Computed values

Compound	Symmetry	System	Method	Remark	Result	experiment
SrSeO4	I41/a	-2.25% biaxial strain in the (001) plane, other dimensions held	HLE17	-	calculated direct band gap 4.591 eV	-
In4Al3P6Sb	Cm	-	HSE06 hybrid DFT	-	calculated direct band gap 1.796 eV	-
CuInSe₂	P4̄m2, No. 115	(001) plane strained biaxially by +3%, remaining dimensions unchanged	HSE06 hybrid DFT	-	calculated direct band gap 0.487 eV	unstrained CuInSe2 (chalcopyrite, I-42d): band gap = 1.04 eV (single crystal, 300 K, spectroscopic ellipsometry)
MgZn3S4	P-43m	-4.5% biaxial strain in the (001) plane	GW (G0W0@r2SCAN)	-	calculated direct band gap 3.932 eV	Zn0.75Mg0.25S (alloy, P63mc): band gap = 3.95 eV (film, 300 K, optical transmission)
ScAlN2	P-3m1	-	GW (G0W0@HSE06)	-	calculated direct band gap 2.727 eV	-
TiOsIrIn	F4̄3m, No. 216	-	HSE06 hybrid DFT	doubtful	calculated direct band gap 0.533 eV	-
MgPbS₂	C2/m, No. 12	-	GW (G0W0@r2SCAN)	-	calculated direct band gap 2.508 eV	-
CsBa2TaO5	Immm	on the lattice of RbBa2TaO5	DD-RSH-CAM	-	calculated direct band gap 6.011 eV	-
LiNaO	P4/nmm, No. 129	-	evGW0@PBEsol	-	calculated direct band gap 4.211 eV	-
BaGa2Se4	I4/m	-	r2SCAN meta-GGA	-	calculated direct band gap 2.981 eV	-
CsCl-type KH	Pm3̄m, No. 221	biaxial ε∥ = +1.2%, (001) plane	HSE06 hybrid DFT	-	calculated direct band gap 4.744 eV; strain-induced change in total energy 0.722 meV per atom; average in-plane stress (σxx + σyy)/2 (tensile > 0) 0.604 GPa	-
NaAu₃TiS₄	P4̄3m, No. 215	-	evGW0@PBEsol	-	calculated direct band gap 1.104 eV	-
LiBiOSe	P4/nmm	-2.25% biaxial strain in the (001) plane	M06	-	calculated direct band gap 3.417 eV	-
wurtzite-kesterite Ag₂ZnSiS₄	-	-	HISS	-	calculated direct band gap 3.689 eV	optical gap = 3.28 eV (at an unstated temperature, by diffuse reflectance spectroscopy)
3R-WS₂	-	biaxial ε∥ = -2.4%, (0001) plane	HSE06+D3(BJ)	-	calculated direct band gap 2.788 eV	unstrained WS2 (3R, R3m): smallest direct gap = 2.06 eV (77 K, A exciton transition energy, exciton binding not added)
chalcopyrite MgSiAs₂	I4̄2d, No. 122	-	HSE06 hybrid DFT	-	calculated direct band gap 1.810 eV	band gap = 1.83 eV